Simulation summary

| Compound | Symmetry | System | measured | Theory | Remark | Result |
|---|---|---|---|---|---|---|
| Ca2FeO3 | P-3m1 | - | - | PBEsol0 | - | calculated band gap 3.73 eV |
| ZrCuSn | P-6m2 | - | - | DFT (r2SCAN) | - | resistivity times mean free path, ρλ (along c) 34.84 10⁻¹⁶ Ω m²; energy relative to the P63mc structure 43.73 meV/atom |
| Sc2Co3Al | R-3m | - | - | DFT (PBEsol) | - | density of states within about 0.2 eV of the Fermi level 1.202 states/eV per atom |
| SnSeS | P2/m | - | - | hybrid DFT (HSE06) | doubtful: it includes the strain energy of another functional's geometry | energy of mixing from SnSe2 and SnS2 in the R-3m structure 6.627 meV/atom |
| Cs3Li3Sb2 | R-3m | - | - | SCAN+rVV10 | - | hole mass (harmonic mean over directions) 1.391 m_e |
| TlPN2 | Fd-3m | - | - | hybrid DFT (HSE06) | - | density 8.373 g/cm³; mean distance to the nearest neighbour 1.989 Å; lattice constant a 7.476 Å; mean distance from the Tl site to its 20 nearest neighbours 3.155 Å |
| LuRu3B | Pm-3m | - | - | PBEsol+DMFT | - | largest lasting moment of a d shell in the paramagnet 0.207 μB; largest instantaneous moment of a d shell 1.507 μB; mass enhancement of the quasiparticles 1.236 |
| Ca2VO3 | Immm | - | - | DFT (r2SCAN) | - | formation energy -2.86 eV per atom |
| LiSO3F | C2/m | -1.5% biaxial strain in the (001) plane | unstrained LiSO3F (C2/m): volume = 13.50 Å³/atom (diffraction) | HSE06+D3(BJ) | - | volume 12.4 Å³ per atom |
| Y3PtAl3Si2 | P-62m | - | - | DFT-LDA | - | calculated band gap 0.00 eV |
| Y2Pt3PdZn2 | P3m1 | - | - | PET-OMAD-S (machine-learned potential) | without LO-TO splitting | highest zone-center phonon 195 cm⁻¹ |
| FeGe2 | I4/mcm | -1.6% uniaxial strain along [001] | - | PBEsol+SOC | - | magnetic moment 0.40 μB per atom |
| SrCaGa | P4/nmm | - | - | AM05 | - | formation energy -0.24 eV per atom |
| Ag5Sn | R32 | - | - | DFT (PBEsol) | - | elastic constant C33 167.8 GPa; elastic constant C44 30.92 GPa; Poisson's ratio (Hill average) 0.377; longitudinal speed of sound in a polycrystal 3.757 km/s; transverse speed of sound in a polycrystal 1.670 km/s; elastic Debye temperature 215.7 K |
| Ta2TiMo9 | Immm | - | - | hybrid DFT (HSE06) | - | volume 15.8 Å³ per atom |
| 1T-HfS2 | P-3m1 | -0.75% uniaxial strain along [11-20] | - | rev-vdW-DF2 | - | volume 22.1 Å³ per atom |